| Crystal | Symmetry | observed | Functional | Remark | ΔEf [eV per atom] |
|---|---|---|---|---|---|
| BiSb₃PO₄Cl | Cm | - | MACE-MPA-0 (machine-learned potential) | - | -1.02 |
| AlBN₂ | Cm | - | PBEsol | - | -1.12 |
| beta-germanium monotelluride | - | GeTe (R3m): formation enthalpy = -49.5 kJ/mol (powder, 298 K) | r2SCAN | doubtful: it includes the strain energy of another functional's geometry | 0.00 |
| spinel zinc indate | - | - | LDA | - | -1.74 |